Formula & Symmetry & System & Functional & Remark & Result & measured \\
\hline
ZnGaPS & R3m, No. 160 & -1% biaxial strain in the (0001) plane & DFT (LDA) & - & computed electronic band gap 1.62 eV & - \\
BaCaF$_2$Br$_2$ & R3m, No. 160 & on the lattice of BaCaF2I2 & DFT (PBEsol) & - & computed electronic band gap 4.14 eV & - \\
NiAs-type NbS & - & +3% biaxial strain in the (0001) plane & DFT (PBEsol) & - & near-Fermi-level density of states (DOS, window half-width ≈ 0.2 eV) 0.667 states/eV per atom; mean carrier speed at the Fermi energy 5.128 10⁵ m/s; strain energy per atom 23.35 meV atom⁻¹; mean in-plane stress (negative in compression) 8.243 GPa & - \\
Ge2Ga2S5 & P-3m1 & - & SCAN & - & near-Fermi-level density of states (DOS, window half-width ≈ 0.2 eV) 0.081 states/eV per atom & - \\
CdTe & - & -2.4% uniaxial strain along [110] & DFT (PBE) & - & V/N 35.5 A^3/atom & unstrained CdTe (F-43m): volume 34.01 Å³/atom (diffraction) \\
Na$_2$ZnBr$_4$ & Pnma, No. 62 & +1.6% biaxial strain in the (001) plane & PBE+D3 & - & computed direct band gap 3.762 eV & - \\
YScAlN$_3$ & P3m1, No. 156 & -2.4% biaxial strain in the (10-10) plane & hybrid DFT (HSE06) & - & computed direct band gap 2.463 eV & - \\
Se & C2/m & - & PBE+D3(BJ) & - & d$_{min}$(Se–any atom) 2.650 Å & - \\
CdZn$_5$O$_6$ & P3m1, No. 156 & - & DFT (r2SCAN) & - & formation energy -1.53 eV atom⁻¹ & - \\
Ag4PdNiSn2 & Pm & +1% biaxial strain in the (001) plane & DFT (PBEsol) & - & lattice constant a 5.092 Å; b-axis length 4.629 Å; c-axis length 5.683 Å; volumetric mass density 10.34 g/cc; average nearest-neighbor distance ⟨d$_{NN}$⟩ 2.773 Å; shortest bond length from Sn to its first coordination sphere 2.722 Å & - \\
Ti$_2$MnFe & P4/mmm, No. 123 & +2.25% biaxial strain in the (001) plane, other dimensions held & DFT (PBE) & - & average nearest-neighbor distance ⟨d$_{NN}$⟩ 2.610 Å; shortest bond length from Fe to its first coordination sphere 2.610 Å; distance from Fe to its farthest first-shell neighbor 2.610 Å & - \\
Cd$_4$S$_2$SeTe & P3m1, No. 156 & - & DFT (PBEsol) & doubtful & second-order elastic constant C$_{44}$ 12.10 GPa; ν$_{VRH}$ 0.397; longitudinal wave velocity of the polycrystalline aggregate 3.546 km/s; polycrystalline transverse sound velocity 1.467 km/s; elastic Debye temperature θ$_D$ 163.1 K & - \\